First-principles data

[r2SCAN+D4] Cd2Te3I4 in P-3m1: ΔEf = -0.44 eV/atom
[r2SCAN] trigonal SnGe2O6 in #162: ΔEf = -1.81 eV/atom
[rev-vdW-DF2] rhombohedral ordered SiAs0.5P0.5 in #160: ΔEf = -0.09 eV/atom
[r2SCAN] rock-salt BaO in Fm-3m: ΔEf = -2.76 eV/atom; vs measured: formation enthalpy = -559 kJ/mol, or -2.9 eV/atom (298 K)
[r2SCAN] La4Ti2W7O27 in P-3: ΔEf = -2.81 eV/atom
[r2SCAN] tetragonal Al2SnSe in #122: ΔEf = -0.29 eV/atom
[r2SCAN] tetragonal Pt3Al in #127: ΔEf = -0.74 eV/atom; vs measured: formation enthalpy = -280 kJ/mol (quoted from the de Boer 1988 and Pretorius 1991 compilations)
[r2SCAN] orthorhombic VMn2Co3Ge3 in #46: ΔEf = -0.26 eV/atom
[HSE06] β-dialuminium titanium pentaoxide: ΔEf = -3.16 eV/atom; vs measured: formation enthalpy = -2625.5 kJ/mol (298 K)
[r2SCAN] AlB2-type HfB2 in P6/mmm: ΔEf = -1.07 eV/atom; vs measured: formation enthalpy = -336.6 kJ/mol (hexagonal, 298 K)
[r2SCAN] tetragonal TaIrPtAu in #119: ΔEf = -0.47 eV/atom
[r2SCAN] Hf2AuC in P63/mmc: ΔEf = -0.78 eV/atom
[r2SCAN+U] Pb3Cu2O4 in Im-3m: ΔEf = -1.01 eV/atom
[r2SCAN] monoclinic LiAlGe2Si5As2 in #12: ΔEf = -0.19 eV/atom
[r2SCAN] KCaWReO8 in P2/c: ΔEf = -2.44 eV/atom
[r2SCAN] trigonal CaNb2O6 (calcium metaniobate) in #147: ΔEf = -3.10 eV/atom; vs measured: CaNb2O6 (Pbcn): formation enthalpy = -3.0807 eV/atom (298 K)
[HSE06] Zn3Be2S5 in C2: ΔEf = -1.04 eV/atom
[r2SCAN] tetragonal SrRhAl4Si2 in #123: ΔEf = -0.38 eV/atom
[HSE06] cubic double perovskite strontium aluminum tantalate: ΔEf = -3.17 eV/atom
[r2SCAN] tetragonal Po2Te in #123: ΔEf = 0.04 eV/atom
[r2SCAN] ThNiSn in Pnma: ΔEf = -0.59 eV/atom
[r2SCAN] tetragonal Sc2ReRu in #123: ΔEf = -0.15 eV/atom
[r2SCAN] orthorhombic LaThSbSiO4 in #57: ΔEf = -2.99 eV/atom
[r2SCAN] Mg8Ti3TaCO7N4 in P3m1: ΔEf = -2.39 eV/atom
[PBEsol] rhombohedral NaMo3N4 in #160: ΔEf = -0.62 eV/atom
[r2SCAN] orthorhombic CsCuTe2SeS in #19: ΔEf = -0.48 eV/atom
[r2SCAN] DyTa3S6 in P6322: ΔEf = -1.58 eV/atom
[r2SCAN+rVV10] tetragonal AgMg2ScS4 in #139: ΔEf = -1.51 eV/atom
[r2SCAN+rVV10] rhombohedral NaSnN in #160: ΔEf = -0.21 eV/atom
[PBEsol] orthorhombic TiTaO4 in #35: ΔEf = -2.93 eV/atom
[r2SCAN+rVV10] orthorhombic Sc2SnSe4 in #63: ΔEf = -1.51 eV/atom
[r2SCAN] Pb5Bi4Sn2Te11Se2 in P-1: ΔEf = -0.36 eV/atom